DFT results

Task: estimate the SOGGA result for chalcopyrite CuInS2 in I-42d (+2% biaxial strain in the (001) plane).
Answer: volume 20.8 Å³/atom
When unstrained CuInS2 (I-42d) is measured, the volume is 21.04 Å³/atom (diffraction).

Q: What does HSE06+D3(BJ) give for dialuminum trisulfide in C2/m, monoclinic (biaxially strained by -3% in the (001) plane) (remark: without LO-TO splitting)?
A: The top optical phonon is 587 cm-1.